1. ScMg$_{3}$ (No. 44): DFT (PBEsol) mean nearest-neighbour (NN) distance of magnesium for a coordination number of 12 3.188 angstrom
2. ZrMo2 (I41/amd), neutral Zr vacancy, under -0.8% of biaxial strain in the (001) plane, 24-atom cell, Mo-rich: PET-OMat-S (machine-learned potential) ΔE$_{f}$ 4.25 eV
3. Sr$_{2}$LiGe$_{3}$ (010) surface (No. 58), 5.9 Å film: r2SCAN meta-GGA mean density of states in a window of roughly ±0.2 eV centred on E$_{F}$ 0.164 states/eV per atom
4. TeSe$_{8}$ (No. 1): DFT (PBE) (remark: doubtful: the cell and its end members may not have kept one structure) mixing energy relative to Te and Se in the P3121 structure 0.756 meV/atom
5. VSi (010) surface (No. 38), 10.5 Å film: DFT (PBE) specific surface energy 2.11 J/m²
6. zincblende BiTl (110) surface, 14.5 Å film: PBEsol+D3 work function Φ 4.06 eV
7. AlIn$_{2}$P$_{3}$ (11$\bar{2}$0) surface (No. 156), 4.1 Å film: PBEsol+D3 ionization potential (IP) 5.60 eV
8. YCuOS (11$\bar{2}$0) surface (No. 160), 7.6 Å film: HSEsol calculated band gap E$_{g}$ 2.83 eV
9. Ni$_{2}$YB$_{2}$C (100) surface (No. 139), 5.3 Å film: DFT (PBE) specific surface energy 2.14 J/m²
10. orthorhombic Cu$_{3}$LaBa$_{2}$O$_{7}$: DFT (PBE) (remark: doubtful) mean density of states in a window of roughly ±0.4 eV centred on E$_{F}$ 0.380 states/eV per atom
11. CaBAs (010) surface (No. 12), 5.3 Å film: r2SCAN meta-GGA nearest-neighbor distance averaged over all atoms 2.238 angstrom, z$_{max}$ − z$_{min}$ of the slab's atomic positions 4.075 angstrom, minimum interatomic distance 1.547 angstrom
12. Au2CuSn3 (P63/mcm), Ag substituting for Cu, 25% Ag: DFT (PBEsol) lattice parameter a 7.393 angstrom, c-axis lattice parameter 5.427 angstrom, doped-site bond distance d$_{avg}$, averaged over the 8 nearest neighbours 2.783 angstrom, relative change in mean atomic volume 1.724 %
13. ordered Ta$_{0.5}$Nb$_{0.5}$N (No. 187): DFT (PBEsol) volume 10.4 A^3/atom
14. NbMoC2 (P-3m1), neutral Nb vacancy, 36-atom cell: r2SCAN meta-GGA average outward breathing displacement of the defect's nearest neighbours 0.110 angstrom, maximum host-atom displacement 0.169 angstrom
15. CrSi (No. 198): PET-OMat-S (machine-learned potential) volume 12.1 A^3/atom [expt.: volume = 12.33 Å³/atom (diffraction)]
16. GaIn$_{2}$P$_{3}$ (100) surface (No. 44), 6.0 Å film: PBE+D3(BJ) EA 4.57 eV